Calculated properties

r2SCAN predicts that Cd4SnS3Te2 (I4mm) (at 0.5 GPa) has a cell parameter a of 4.148 Å, a c of 28.41 Å, a theoretical density of 6.248 g/cm³, a mean NN distance of 2.670 Å, a smallest first-neighbour distance of tellurium of 2.943 Å and a longest Te–X distance (X = first-shell neighbor) of 2.950 Å. r2SCAN gives ZrHf6N7 (C2/m, monoclinic) ((001) biaxial strain, ε = +0.8%) an atomic volume of 11.7 Å^3/atom. PBE+D3(BJ) predicts that Cd2PI (R3m, rhombohedral) ((0001) biaxial strain, ε = -1%) (remark: without LO-TO splitting) has a maximum zone-center phonon frequency (no LO-TO splitting) of 301 cm-1. PBE predicts that a freestanding sheet of VMo2S4Se2 (remark: doubtful: it includes the strain energy of another functional's geometry) has a ΔHf of -0.79 eV/atom. HSE06@PBE predicts that Hf2BiKO6 (Amm2, orthorhombic) ((100) biaxial strain, ε = +1.5%) has a calculated lowest direct bandgap of 5.376 eV. PBE+D3(BJ) predicts that InAuAlAs3 (Cm) has an atomic volume of 25.2 Å^3/atom. PBEsol gives PdCoSi (F-43m, cubic) a ΔHf of -0.37 eV/atom. GFN1-xTB (tight binding) predicts that fluorite-type CoSi2 (Fm-3m, cubic) ([111] axis strained uniaxially by +1%) has an atomic volume of 13.7 Å^3/atom. As measured, unstrained CoSi2 (Fm-3m) has a volume of 12.87 Å³/atom (diffraction). PET-MAD-S 1.6 (machine-learned potential) gives NiSi (Pmmn, orthorhombic) ((100) biaxial strain, ε = -2.4%) a lowest Γ-point phonon frequency excluding acoustic modes (imaginary reported as negative) of 189.2 cm-1. LDA predicts that Mg2NF (P-3m1) has a calculated lowest direct bandgap of 0.206 eV. PBE predicts that Rh2MnGe (Fm-3m, cubic) (at the lattice parameters of MnCo2Ge) has a magnetic moment of 1.10 μB/atom. In the lab, unstrained Rh2MnGe (L2_1, Fm-3m) shows a saturation moment per atom of 1.07 μB. PBE gives Pt2CoSi6 (Immm, orthorhombic) a total DOS at the Fermi energy of 0.155 states/eV per atom. GW (G₀W₀@PBE) gives moschelite (HgI) a calculated band gap of 2.38 eV. Measurements on it find a band gap of 2.37 eV (at 300 K, by optical absorption, on a single crystal). GFN1-xTB (tight binding) gives Al2PAs (P3m1) (+3.6% shear strain between [0001] and [1-100]) an E_strain of 2.266 meV/atom and a tangential stress of 0.934 GPa. PET-OMAD-S (machine-learned potential) predicts that Al2InSb3 (P3m1, trigonal) (remark: without LO-TO splitting) has a maximum zone-center phonon frequency (no LO-TO splitting) of 317 cm-1. PBEsol predicts that a freestanding sheet of GePH6F has an electron band mass of 0.50 m0. PET-OMat-S (machine-learned potential) predicts that SnZnPt6 (P4/mmm, tetragonal) ([001] axis strained uniaxially by -2.4%) has an atomic volume of 15.9 Å^3/atom. r2SCAN gives Si5C3Ge2 (Imm2, orthorhombic) a density of states within about 0.2 eV of the Fermi energy of 0.164 states/eV per atom. PBEsol gives Ge5Si3 (P3m1) (-3.6% uniaxial strain along [0001]) an E_strain of 14.62 meV/atom and a stress along the uniaxial loading direction (positive for tension) of -5.882 GPa. PBE gives a freestanding sheet of SnS2 a mean 2D Young's modulus of 65.27 N/m. LDA predicts that SnZrSr2O6 (I4/m, tetragonal) has a lowest Γ-point phonon frequency excluding acoustic modes (imaginary reported as negative) of -73.91 cm-1. MACE-MPA-0 (machine-learned potential) gives InSc5N6 (P2/m, monoclinic) ([010] axis strained uniaxially by -1%) an atomic volume of 11.6 Å^3/atom. LDA gives SiO2 (P1, triclinic) ((001) biaxial strain, ε = -2%) (remark: doubtful) a hole effective mass (harmonic mean over directions) of 5.721 m0. MACE-MPA-0 (machine-learned potential) gives TiHfPb2O6 (P4mm, tetragonal) an atomic volume of 14.0 Å^3/atom. PBEsol gives InScO3 (R3c, rhombohedral) ((10-10) biaxial strain, ε = -0.5%) a lowest Γ-point phonon frequency excluding acoustic modes (imaginary reported as negative) of 140.2 cm-1. r2SCAN predicts that AuK2SbCl6 (Fm-3m, cubic) (at the lattice parameters of K2AgSbCl6) has a calculated band gap of 0.33 eV. r2SCAN predicts that TiCoY2O6 (Fm-3m, cubic) (at the lattice parameters of La2CoTiO6) has a magnetic moment of 0.30 μB/atom. SCAN predicts that MnO (I-4m2, tetragonal) has a maximum local spin moment of 4.322 μB. Experimentally, MnO (Fm-3m) has an ordered moment of 4.79 μB (for Mn). CHGNet 0.3.0 (machine-learned potential) predicts that SnTiS4 (I-4m2, tetragonal) (remark: doubtful: it relaxed to a cell whose proportions differ from the given one's by over 8%) has an atomic volume of 22.9 Å^3/atom. r2SCAN predicts that CrSbO4 (Cmcm, orthorhombic) (remark: not the ground state) has a magnetic moment of 0.50 μB/atom. LDA (VWN) predicts that NbTi4N5 (C2/m, monoclinic) ([100] axis strained uniaxially by +2%) has a density of states within about 0.2 eV of the Fermi energy of 0.437 states/eV per atom. PBEsol predicts that karrooite (Ti2MgO5) ((100) biaxial strain, ε = +2%) (remark: doubtful) has a hole effective mass (harmonic mean over directions) of 1.797 m0.